Calculated properties

At the PBEsol level, defect chalcopyrite CdAl2Se4 in No. 82 (+0.8% biaxial strain in the (001) plane) shows a unit cell dimension a of 5.789 Å, a cell parameter along the c axis of 10.63 Å, a theoretical density of 4.494 g/cm³, an average nearest-neighbor distance of 2.441 Å, a shortest Se–neighbor distance in the first coordination shell of 2.407 Å and a distance from selenium to the furthest atom in its first coordination sphere of 2.646 Å. In the lab, unstrained CdAl2Se4 (defect chalcopyrite, I-4) shows a = 5.747, c = 10.68 Å (298 K) and a density of 4.54 g/cm³.
At the PBEsol level, O2 Th1 in No. 136 shows a volume per atom of 16.9 Å3/atom. In experiments on O2 Th1 (Fm-3m), the volume is 14.57 Å³/atom (diffraction).
According to MACE-MPA-0 (machine-learned potential), O4 Pb1 Ru1 in No. 113 (-3% biaxial strain in the (100) plane, other dimensions held) has a strain energy per atom of 22.02 meV atom⁻¹ and an average in-plane stress (tensile positive) of -9.554 GPa.
At the PBEsol level, Al4 Nb1 Sb4 Sc2 V1 in No. 21 (+1.6% biaxial strain in the (010) plane) shows a distance from aluminum to the furthest atom in its first coordination sphere of 3.626 Å and a strain perpendicular to the (010) plane of -0.602 %.